Calculated properties

MACE-MPA-0+D3(BJ) (machine-learned potential) run on Na2BiSbO4 in C2 finished: cell volume per atom = 15.1 A^3/atom
MACE-MPA-0 (machine-learned potential) run on Ni4Ag3In3 in No. 10 finished: cell volume per atom = 17.4 A^3/atom
r2SCAN run on Cr3Al2B2 in No. 65, (001)-plane biaxial strain: +2% (remark: not the ground state) finished: cell volume per atom = 10.9 A^3/atom
PBEsol run on Ti6Ga2N in No. 225 finished: cell volume per atom = 14.5 A^3/atom
r2SCAN run on Ti3Al3CN5 in No. 156 finished: cell volume per atom = 9.1 A^3/atom
TPSS run on CdIn7 in No. 225 finished: cell volume per atom = 25.7 A^3/atom
CHGNet 0.3.0 (machine-learned potential) run on YbFe2O4 in No. 166 finished: cell volume per atom = 12.8 A^3/atom [experiment: volume 12.33 Å³/atom (diffraction)]
PET-OMAD-S+D3(BJ) (machine-learned potential) run on CdZnS2 in No. 156 finished: cell volume per atom = 21.3 A^3/atom
PET-MAD-S 1.6 (machine-learned potential) run on Ti3O in No. 155, P = 2 GPa finished: cell volume per atom = 13.4 A^3/atom [experiment: Ti3O (P-31c) at ambient pressure: volume 13.72 Å³/atom (diffraction)]
r2SCAN run on In2Ga3P5 in No. 8, ε_[010] = +1.2%, uniaxial finished: cell volume per atom = 22.4 A^3/atom
PBEsol run on VNi2 in I4/mmm finished: cell volume per atom = 11.2 A^3/atom [experiment: VNi2 (Immm): volume 11.57 Å³/atom (diffraction)]
PET-OMat-S+D3(BJ) (machine-learned potential) run on C18H22Al2O4Se2 in P-1, at 4 GPa finished: cell volume per atom = 8.8 A^3/atom [experiment: C18H22Al2O4Se2 (P-1) at ambient pressure: volume 11.39 Å³/atom (163 K, diffraction)]
HSE06 run on Ti5MoRh4 in No. 123 finished: cell volume per atom = 14.8 A^3/atom
r2SCAN+rVV10 run on WNb3S7Te in Pm finished: cell volume per atom = 20.3 A^3/atom
PET-OMat-S (machine-learned potential) run on Ta6VCrMn8 in I4/mmm finished: cell volume per atom = 13.7 A^3/atom
PBEsol run on La4SnTe4 in No. 12 finished: cell volume per atom = 37.2 A^3/atom